First-principles data

Sr2CeIrO6 [P21/c] by DFT (r2SCAN) → m(Ir) 0.48 μB; vs expt.: ordered moment 0.5 μB (for Ir, 4 K, neutron powder diffraction)
Mn$_2$Pd$_4$GaSb [#166] by DFT (r2SCAN) → m(Mn) 4.13 μB, m(Sb) -0.04 μB